First-principles data

Within Tersoff (force field), ordered Ge0.25Si0.75 (space group P3m1, no. 156) ((0001) plane strained biaxially by +1.2%) is found to have a lowest optical phonon at the zone centre (negative if imaginary) of 141.3 cm⁻¹.

Within DFT (PBEsol), In2GaAl3N6 (space group Cm, no. 8) (under uniaxial strain of +2.4% in the [100] direction) (remark: doubtful) is found to have a hole mass (harmonic mean over directions) of 0.549 m_e.

RuNiCu2Al4 (space group Pmmm) was studied in PET-OMat-S (machine-learned potential), where its energy of formation equals -0.47 eV/atom.

Within DFT (PBEsol), YCo4Al8 (space group I4/mmm, no. 139) (remark: doubtful) is found to have a density of states within about 0.4 eV of the Fermi level of 0.678 states/eV per atom.

Within DFT (PBEsol), Pb3ZrTi2O9 (space group Pm) (+1.6% uniaxial strain along [001]) is found to have a lattice constant a of 5.759 Å, a lattice constant b of 3.948 Å, a lattice constant c of 9.080 Å, a density of 7.934 g/cm³, a mean distance to the nearest neighbour of 2.017 Å and a shortest distance from Ti to its first shell of neighbours of 1.749 Å.

Within PET-MAD-S 1.6 (machine-learned potential), Ga2TiO5 (space group C2/c, no. 15) (under uniaxial strain of +0.8% in the [010] direction) is found to have an energy relative to the unstrained cell of 0.479 meV/atom and a uniaxial stress, positive in tension of 1.971 GPa.

B31 NiSi ((001) plane strained biaxially by +1.5%) was studied in DFT (PBEsol), where its lattice constant a equals 5.158 Å, its lattice constant b equals 3.426 Å, its lattice constant c equals 5.417 Å, its density equals 6.021 g/cm³, its mean distance to the nearest neighbour equals 2.276 Å and its shortest distance from Si to its first shell of neighbours equals 2.276 Å. Experimentally, NiSi (Pnma) has a = 5.15, b = 3.35, c = 5.6 Å (powder, X-ray diffraction, on the paper's own axes). Experimentally, unstrained NiSi (orthorhombic, Pnma) has a density of 5.97 g/cm³ (calculated from X-ray lattice constants).

Mg3B2CrO8 (space group Pc, no. 7) was studied in r2SCAN meta-GGA, where its net moment equals 0.14 μB/atom.

KSr2AsBr2 (space group P-6m2, no. 187) was studied in PBE+D3(BJ), where its bulk modulus equals 27 GPa.

Ta2W2Se5Te3 (space group P3m1, no. 156) was studied in DFT-LDA (remark: doubtful), where its density of states within about 0.4 eV of the Fermi level equals 0.435 states/eV per atom.

Within DFT (PBE), SrPbZr2O6 (space group Pmm2, no. 25) (remark: doubtful) is found to have a hole mass (harmonic mean over directions) of 1.905 m_e.

Within HSE06@PBE, LiNbO3-type ZnGeO3 ((0001) plane strained biaxially by -1%) is found to have a calculated band gap of 3.60 eV.

Within DFT (PBEsol), TiW2AlCo8 (space group P3m1) is found to have a density of 10.84 g/cm³, a mean distance to the nearest neighbour of 2.414 Å, a lattice constant a of 4.638 Å, a lattice constant c of 7.516 Å and a mean distance from the W site to its 16 nearest neighbours of 2.737 Å.

Within DFT (PBE), Sc2InAlN4 (space group Cmmm, no. 65) (remark: doubtful) is found to have a static permittivity of 50.9.

Within DFT (PBEsol), CrCoCuGa (space group P4mm) (at 12 GPa) is found to have a calculated band gap of 0.00 eV.

Within r2SCAN meta-GGA, ordered Hf0.375Zr0.625N (space group P-6m2, no. 187) (under uniaxial strain of -1.5% in the [0001] direction) is found to have a volume of 11.7 Å³/atom.